Formula	Symmetry	Case	measured	Functional	Remark	Result
AlAs4GaIn4Sb2	P3m1	uniaxial [1-100] strain of -2.4%	-	r²SCAN	-	energy relative to the unstrained cell 4.290 meV/atom; uniaxial stress, positive in tension -1.951 GPa
CoK5O4	Pmn2_1	-	-	PBE+U	-	largest spin moment on one atom 2.940 μB
Al2GaInSb4	P3m1	P3m1 configuration, 30% heteroatomic pairs	-	MACE-MPA-0 (machine-learned potential)	-	volume 31.4 Å³/atom
Rb2PtC2	P-3m1	-	-	r²SCAN	doubtful	hole mass (harmonic mean over directions) 0.410 m_e
B2 CoTi	-	uniaxial [111] strain of -0.75%	-	LDA (VWN)	doubtful	density of states within about 0.2 eV of the Fermi level 1.386 states/eV per atom; mean Fermi velocity 3.189 10⁵ m/s
Cu4SeTe3	P-6m2	-	-	PET-OMat-S (machine-learned potential)	-	lowest optical phonon at the zone centre (negative if imaginary) 20.57 cm⁻¹
Cd3HgMg2Te6	Cm	-	-	LDA	-	mean electron effective mass 0.06 m_e
Ba2O6RuTa	Fm-3m	-	-	TPSS	doubtful: it includes the strain energy of another functional's geometry	formation energy -2.50 eV/atom
Ga3InS2Se2	P3m1	(0001) plane strained biaxially by +1%	-	PBE+D3(BJ)	-	computed band gap 0.73 eV
HSi	P-3m1	-	-	r²SCAN	-	mean electron effective mass 0.30 m_e
Co2CrGe Heusler alloy	-	P = 8 GPa	-	PBEsol	-	lattice constant a 5.598 Å; density 9.182 g/cm³; mean distance to the nearest neighbour 2.424 Å; mean distance from the Cr site to its 8 nearest neighbours 2.424 Å
CoNiSi4	P4/mmm	(001) plane strained biaxially by -3%	-	PBEsol	doubtful	energy relative to the unstrained cell 16.42 meV/atom
As2EuIn2	P6_3/mmc	+2% uniaxial deformation along [1-100], cell otherwise fixed	-	PBEsol	doubtful	density of states within about 0.2 eV of the Fermi level 0.265 states/eV per atom; spin polarisation near the Fermi level 83.84 %
L12 Cu3Pd	Pm-3m	(111) plane strained biaxially by +1%	-	r²SCAN	-	lowest optical phonon at the zone centre (negative if imaginary) 138.7 cm⁻¹
HfZr3O8	C222	-	-	PBE	without LO-TO splitting	highest zone-center phonon frequency 766 cm-1
MgI2	R-3m	-1.5% biaxial strain in the (0001) plane	-	PBEsol+D3(BJ)	-	lowest optical phonon at the zone centre (negative if imaginary) 70.52 cm⁻¹
FePTa	Pnma	-	-	PBE	-	computed gap between filled and empty bands at the mesh's k-points, which can be wider than the band gap (0 if under 0.1 eV) 0.00 eV
Hf3O8V	C2/m	-	-	HSE03	-	net magnetic moment 0.08 μB/atom
Li2NiO4Zr	C2/m	uniaxial [010] strain of -0.8%	-	MACE-MPA-0 (machine-learned potential)	-	energy relative to the unstrained cell 0.407 meV/atom; uniaxial stress, positive in tension -1.599 GPa
Ba3O9Ti2Zr	Pmm2	-	-	rigid-ion Morse (force field)	doubtful	volume 13.5 Å³/atom
rock-salt TiN	Fm-3m	+1.5% uniaxial strain along [111]	-	MEAM (force field)	-	lowest optical phonon at the zone centre (negative if imaginary) 537.8 cm⁻¹
P8Si3Zr3	P-6	-	-	PBEsol	-	formation energy -0.24 eV/atom
GeMgN2	P3m1	-2.25% equibiaxial strain in (0001), other strain components zero	GeMgN2 (Pna21): band gap = 4.28 eV (film, optical transmittance)	PBE0	-	computed band gap 2.38 eV
O6Pb2ScTa	Amm2	-	-	MACE-MPA-0 (machine-learned potential)	-	bulk modulus 104 GPa
GeO3Sn	Pm-3m	keeping the GeTiO3 lattice	-	vdW-DF-cx	-	bulk modulus 289 GPa
α-cristobalite-like CO2	P41212	-2.4% biaxial strain in the (001) plane	unstrained CO2 (Pa-3): volume = 14.82 Å³/atom (150 K, diffraction)	PBEsol	-	volume 7.3 Å³/atom
La3Sn4	Cmcm	-	-	PBE+D3(BJ)	-	density of states within about 0.4 eV of the Fermi level 0.495 states/eV per atom
AlN3ScY	P3m1	-	-	r2SCAN+D3(BJ)	without LO-TO splitting	highest zone-center phonon frequency 689 cm-1
AuBiPd2	Fm-3m	-	-	PBEsol	-	density 14.50 g/cm³; mean distance to the nearest neighbour 2.845 Å; lattice constant a 6.569 Å; mean distance from the Au site to its 8 nearest neighbours 2.845 Å
Sn2TiNbO6	P4/mmm	-	-	SevenNet-l3i5 (machine-learned potential)	-	volume 13.1 Å³/atom
InAlN2	R3m	at 1.5 GPa	-	PBEsol	-	lattice constant a 3.290 Å; lattice constant c 16.35 Å; density 5.518 g/cm³; mean distance to the nearest neighbour 1.946 Å; shortest distance from N to its first shell of neighbours 1.856 Å; longest distance from N to its first shell of neighbours 2.167 Å
fcc Sb	-	-	a = 4.61 Å (diffraction); Sb (grey, R-3m): density = 6.68 g/cm³ (293 K)	PBEsol	-	density 7.722 g/cm³; mean distance to the nearest neighbour 3.333 Å; lattice constant a 4.714 Å; mean distance from the Sb site to its 12 nearest neighbours 3.333 Å